ordered Ga0.8Al0.2As in I-4, -0.8% isotropic strain within the (001) plane by DFT (PBEsol) → V/N 22.8 Å³/atom
AlGa2In2P5 in R3m, -1.2% isotropic strain within the (0001) plane by GFN1-xTB (tight binding) → V/N 23.2 Å³/atom
HfBaO2S in P4/mmm by DFT (PBEsol) → V/N 17.7 Å³/atom
WTiTe8 in P422 by MACE-MPA-0 (machine-learned potential) → V/N 29.1 Å³/atom
trigonal selenium in P3_221, under uniaxial strain of -1.5% in the [11-20] direction by r²SCAN+rVV10 (remark: doubtful: it relaxed to a cell whose proportions differ from the given one's by over 8%) → V/N 26.7 Å³/atom [measured: unstrained Se (P3121): volume 27.26 Å³/atom (diffraction)]
ordered In0.8Al0.2N in R3m by MACE-MPA-0 (machine-learned potential) → V/N 15.0 Å³/atom
Al2PAs in R3m by DFT (PBEsol) → V/N 21.7 Å³/atom
WTi2VS8 in Cmm2, +3.6% biaxial strain in the (001) plane by DFT-LDA → V/N 18.7 Å³/atom